Simulation summary

## Cs$_{4}$PF [#31], under biaxial strain of +4.5% in the (001) plane
PBEsol results
a-axis length: 5.933 angstrom
cell parameter along the b axis: 9.065 angstrom
lattice parameter c: 10.38 angstrom
density: 3.459 g cm⁻³
average distance from each atom to its closest neighbor: 3.099 angstrom
shortest bond length from P to its first coordination sphere: 3.455 angstrom

## SnSi$_{5}$ [#156]
r2SCAN results
a-axis length: 3.976 angstrom
lattice parameter c: 9.780 angstrom
density: 3.214 g cm⁻³
average distance from each atom to its closest neighbor: 2.386 angstrom
shortest bond length from Si to its first coordination sphere: 2.340 angstrom
distance from Si to its farthest first-shell neighbor: 2.596 angstrom

## GeSi$_{2}$N$_{4}$ [#6]
LDA results
a-axis length: 7.729 angstrom
cell parameter along the b axis: 2.958 angstrom
lattice parameter c: 7.741 angstrom
density: 3.996 g cm⁻³
average distance from each atom to its closest neighbor: 1.749 angstrom
∠(a, c) of the conventional cell: 119.8 °

## CsNiSnF$_{7}$ [#63]
PBE+U results
a-axis length: 6.488 angstrom
cell parameter along the b axis: 11.71 angstrom
lattice parameter c: 8.179 angstrom

## In$_{2}$Ga$_{2}$P$_{3}$As [#6]
PBEsol results
a-axis length: 6.639 angstrom
cell parameter along the b axis: 4.007 angstrom
lattice parameter c: 6.997 angstrom
density: 4.790 g cm⁻³
average distance from each atom to its closest neighbor: 2.423 angstrom
∠(a, c) of the conventional cell: 90.13 °

## Cu4TiS4 [I-42m], -4.5% biaxial strain in the (001) plane
PBEsol results
a-axis length: 5.116 angstrom
lattice parameter c: 11.00 angstrom
density: 4.962 g cm⁻³
average distance from each atom to its closest neighbor: 2.271 angstrom
shortest bond length from Ti to its first coordination sphere: 2.283 angstrom
distance from Ti to its farthest first-shell neighbor: 2.283 angstrom

## Cr3B4 [Immm], -1% biaxial strain in the (001) plane
PBE results
a-axis length: 2.889 angstrom
cell parameter along the b axis: 2.909 angstrom
lattice parameter c: 13.09 angstrom
density: 6.015 g cm⁻³
average distance from each atom to its closest neighbor: 1.921 angstrom
shortest bond length from Cr to its first coordination sphere: 2.132 angstrom
lab value: Cr3B4 (Immm): a = 2.949, b = 2.992 Å (powder, X-ray diffraction, on the paper's own axes); unstrained Cr3B4 (Immm): density 5.76 g/cm³ (theoretical density)

## LuNi$_{2}$B$_{2}$C [#139]
PBEsol results
a-axis length: 3.431 angstrom
lattice parameter c: 10.47 angstrom
density: 8.783 g cm⁻³
average distance from each atom to its closest neighbor: 1.834 angstrom
shortest bond length from C to its first coordination sphere: 1.490 angstrom
distance from C to its farthest first-shell neighbor: 1.490 angstrom
lab value: a = 3.462 Å (298 K)

## Zr$_{2}$HF [#115], 6 GPa
PBE results
a-axis length: 3.189 angstrom
density: 6.080 g cm⁻³
average distance from each atom to its closest neighbor: 2.038 angstrom
mean bond length between the Zr site and its 2 nearest neighbours: 1.975 angstrom

## CoPdSi$_{2}$ [#11]
PBE results
a-axis length: 5.415 angstrom
cell parameter along the b axis: 3.288 angstrom
lattice parameter c: 5.999 angstrom
density: 6.889 g cm⁻³
average distance from each atom to its closest neighbor: 2.327 angstrom
∠(a, c) of the conventional cell: 90.97 °

## Bi$_{2}$Se$_{3}$O$_{10}$ [#15], under biaxial strain of -2.4% in the (001) plane
PBE results
a-axis length: 15.78 angstrom
cell parameter along the b axis: 7.692 angstrom
lattice parameter c: 8.171 angstrom
density: 5.868 g cm⁻³
average distance from each atom to its closest neighbor: 1.789 angstrom
shortest bond length from Bi to its first coordination sphere: 2.254 angstrom
lab value: Bi2Se3O10 (C2/c): b = 7.438 Å (single crystal, 173 K, single-crystal X-ray diffraction, on the paper's own axes)

## Ti$_{5}$RuAlC$_{3}$ [#160], under uniaxial strain of +3% in the [0001] direction
LDA results
a-axis length: 2.976 angstrom
lattice parameter c: 48.09 angstrom
density: 5.448 g cm⁻³
average distance from each atom to its closest neighbor: 2.219 angstrom
shortest bond length from Al to its first coordination sphere: 2.907 angstrom
distance from Al to its farthest first-shell neighbor: 2.976 angstrom